Q: What does r²SCAN give for Ag4 Au1 Cu2 In2 in Cm, No. 8?
A: The volume is 17.0 Å³ per atom.

Q: What does r2SCAN-L give for Ti8Ir2AgAu in I4/mmm?
A: The volume is 16.3 Å³ per atom.

Q: What does vdW-DF2 give for Ni2 Ta1 in Fmmm, No. 69?
A: The volume is 13.8 Å³ per atom.
Experiment gives Ni2 Ta1 (I4/mmm) a volume of 13.23 Å³/atom (diffraction).

Task: estimate the r2SCAN+rVV10 result for Cr1 Mo2 W1 in P4/mmm, No. 123.
Answer: volume 14.6 Å³ per atom

Q: What does AM05 give for Co3 V1 Zr2 in R-3m, No. 166?
A: The volume is 13.8 Å³ per atom.

Q: What does r²SCAN give for Ca2Hf3O8 in C2/m?
A: The volume is 14.0 Å³ per atom.

Task: estimate the GGA-PBEsol result for Co1 Cu2 Pt1 in P4mm, No. 99.
Answer: volume 12.2 Å³ per atom

Task: estimate the HSE result for Cl1 F2 Ge1 Rb1 in P21/m, No. 11.
Answer: volume 25.7 Å³ per atom

Q: What does rev-vdW-DF2 give for Ba1 O4 Pb3 in Pm, No. 6?
A: The volume is 19.5 Å³ per atom.

Task: estimate the GGA-PBEsol result for ordered HgSe0.5Te0.5 in Fdd2, No. 43.
Answer: volume 31.7 Å³ per atom

Q: What does r²SCAN give for Cd2 In2 Li2 Se1 Te5 in P1, No. 1?
A: The volume is 32.7 Å³ per atom.

Q: What does MACE-MPA-0+D3(BJ) (machine-learned potential) give for As7 Ga5 In3 Sb1 in Pm, No. 6?
A: The volume is 25.7 Å³ per atom.

Q: What does MACE-MPA-0 (machine-learned potential) give for HfZrAs2S2 in Imm2?
A: The volume is 19.3 Å³ per atom.

Q: What does r²SCAN give for C3 Lu1 Sc3 in Cc, No. 9?
A: The volume is 13.9 Å³ per atom.

Q: What does PET-OMat-S (machine-learned potential) give for Mg3 Ni2 Sr1 in P6/mmm, No. 191?
A: The volume is 20.7 Å³ per atom.

Task: estimate the SOGGA11 result for As2 Ba1 P1 in C2/m, No. 12.
Answer: volume 26.1 Å³ per atom

Q: What does GGA-PBEsol give for Cr1 Ga1 Mn2 in P4/mmm, No. 123 (remark: doubtful)?
A: The volume is 11.4 Å³ per atom.

Task: estimate the LDA result for BaAlInPo4 in I222.
Answer: volume 36.5 Å³ per atom

Task: estimate the GGA-PBEsol result for Au5 Ca1 Ga1 in I-4m2, No. 119.
Answer: volume 18.6 Å³ per atom

Q: What does SevenNet-0 (machine-learned potential) give for Ag8 In1 in I4/mmm, No. 139?
A: The volume is 18.5 Å³ per atom.

Task: estimate the GGA-PBEsol result for Cs4Rb4ZnHgBi4 in C2/m.
Answer: volume 52.0 Å³ per atom

Task: estimate the r²SCAN result for Al4 As1 Ga8 P1 Sb10 in Cm, No. 8.
Answer: volume 27.8 Å³ per atom

Q: What does GGA-PBEsol give for LiF in Fm-3m?
A: The volume is 8.0 Å³ per atom.
Experiment gives LiF (Fm-3m) a volume of 8.17 Å³/atom (diffraction).

Task: estimate the GGA-PBEsol result for As3 Bi1 La4 O4 Ti2 Zn2 in Fmm2, No. 42.
Answer: volume 19.4 Å³ per atom